First-principles data

1. ScPd4Au (Cmmm), (100) surface, 4.0 Å film: r2SCAN meta-GGA electronic DOS in a window of about ±0.2 eV centered on the Fermi energy 0.415 states/eV per atom
2. Tl2HgSnTe4 (I-42m), (100) surface, 4.2 Å film: HSE06 hybrid DFT average nearest-neighbor distance ⟨dNN⟩ 2.991 Å, height difference between the highest and lowest nuclei in the film 2.939 Å, shortest interatomic distance 2.771 Å
3. Pd2B (Pnnm): r2SCAN meta-GGA cell parameter a 4.698 Å, unit-cell edge length b 5.146 Å, cell length c 3.148 Å, density ρ 9.758 g/cm^3, average nearest-neighbor distance ⟨dNN⟩ 2.110 Å, shortest interatomic distance 2.110 Å [experimental value: a = 4.692, b = 5.127, c = 3.11 Å (diffraction, on the paper's own axes), density 9.93 g/cm³ (orthorhombic, theoretical density)]
4. ScZr2Ni2 (P4/mbm), (101) surface, 10.4 Å film: vdW-DF3-opt2 (remark: doubtful: it includes the strain energy of another functional's geometry) γ_surf 1.9 J m⁻²